CoB (Pnma, orthorhombic), -0.75% (100) biaxial strain by PET-MAD-S 1.6 (machine-learned potential) → average volume per atom 7.5 Å^3/atom; vs measured: unstrained CoB (Pnma): volume = 7.86 Å³/atom (diffraction)
Lu4GeAsSe2 (P2/m) by r2SCAN meta-GGA → average volume per atom 23.0 Å^3/atom
Nb₂Fe₃Co (P6₃/mmc, hexagonal), under an applied pressure of 12 GPa by MACE-MPA-0 (machine-learned potential) → average volume per atom 12.4 Å^3/atom
K₂Ge₂Br₄ICl (Pm, monoclinic) by SCAN → average volume per atom 34.2 Å^3/atom
tetragonal SrSnO3 (I4/mcm) by DFT (PBEsol) → average volume per atom 13.2 Å^3/atom; vs measured: SrSnO3 (Pnma): volume = 13.13 Å³/atom (diffraction)
Li₂BaCd₂Ge₂ (R-3m, rhombohedral) by r2SCAN meta-GGA → average volume per atom 22.9 Å^3/atom
Na₂InGaTe₄ (I-42m, tetragonal) by HSE06 hybrid DFT → average volume per atom 36.3 Å^3/atom
Ca₅Pb₄Al (P4/mmm, tetragonal), under an applied pressure of 2 GPa by PET-MAD-S 1.6 (machine-learned potential) (remark: doubtful: it relaxed to a cell whose proportions differ from the given one's by over 8%) → average volume per atom 27.5 Å^3/atom
Hf₂Zr₃N₄ (P-3m1, trigonal), under an applied pressure of 6 GPa by MACE-MPA-0 (machine-learned potential) → average volume per atom 12.9 Å^3/atom
Pt₂S₃Te (Pm, monoclinic) by rev-vdW-DF2 → average volume per atom 19.8 Å^3/atom
Mn5Pt (C2/m) by DFT (PBEsol) (remark: doubtful) → average volume per atom 11.7 Å^3/atom
Nb₃Si₂ (P4/mbm, tetragonal), under an applied pressure of 5 GPa by DFT (PBEsol) → average volume per atom 15.2 Å^3/atom
Na4Y2ScInS8 (C2/m) by DFT (PBEsol) → average volume per atom 21.2 Å^3/atom
InSbF₆ (C2/m, monoclinic), -3% axial strain in the [100] direction by PET-MAD-S 1.6 (machine-learned potential) → average volume per atom 17.2 Å^3/atom
KNiO₆I (P312, trigonal) by DFT (PBEsol) → average volume per atom 14.4 Å^3/atom
VIrSi (P-62m) by OFR2 (remark: doubtful) → average volume per atom 13.8 Å^3/atom